Computed values

Compound & Space group & Functional & Remark & Formation enthalpy [eV per atom] & expt. \\
\hline
IrCuAl3 & P3m1 & GGA-PBEsol & - & -0.58 & - \\
CsCl-type TaMo & - & GGA-PBEsol & - & -0.19 & - \\
lithium selenoindate (LiInSe2) & R-3m & PET-OMAD-S (machine-learned potential) & - & -0.81 & - \\
CaAl2Ge2 & P-3m1 & r²SCAN & - & -0.48 & - \\
MoSiC2 & P-4m2 & MACE-MPA-0 (machine-learned potential) & - & 0.23 & - \\
TiZr2N3 & I4/mmm & DFT-LDA & - & -2.13 & - \\
half-Heusler LiCdN & F-43m & DFT-LDA & - & -0.17 & - \\
HfAlCN & P3m1 & PET-OMAD-S (machine-learned potential) & - & -0.44 & - \\
TiMoN2 & P-6m2 & GGA-PBEsol & - & -1.21 & - \\
WSiC2 & R3m & MACE-MPA-0 (machine-learned potential) & - & 0.19 & - \\
LaLu3S4 & Pm-3m & GGA-PBE & - & -1.88 & - \\
SrLa3Bi2 & Immm & r²SCAN & - & -0.82 & - \\
ordered GaP0.5Sb0.5 & R-3m & PET-OMat-S (machine-learned potential) & - & -0.01 & - \\
TiTaCu2 & P4/mmm & PET-OMat-S (machine-learned potential) & - & 0.05 & - \\
L12 Pt3In & - & GGA-PBEsol & - & -0.37 & - \\
defect chalcopyrite HgAl2S4 & - & PET-OMAD-S (machine-learned potential) & - & -0.85 & - \\
Ta2WN3 & P-6 & GGA-PBEsol & - & -0.92 & - \\
CaSi2 & I41/amd & WC & doubtful: it includes the strain energy of another functional's geometry & -0.42 & CaSi2 (R-3m): formation enthalpy -151 kJ/mol \\
GaBP2 & R3m & PET-MAD-S 1.6+D3(BJ) (machine-learned potential) & - & -0.26 & - \\
tantalum diarsenide (TaAs2) & I4/mmm & GGA-PBEsol & - & -0.32 & - \\
NaAs3 & R-3m & r²SCAN & - & 0.24 & - \\
KTlO2 & R-3m & DFT-LDA & - & -1.34 & - \\
B2 PdCu & - & r²SCAN & - & -0.13 & formation enthalpy -25.3 kJ/mol \\
NiCuSn & I4mm & GGA-PBEsol & - & -0.05 & - \\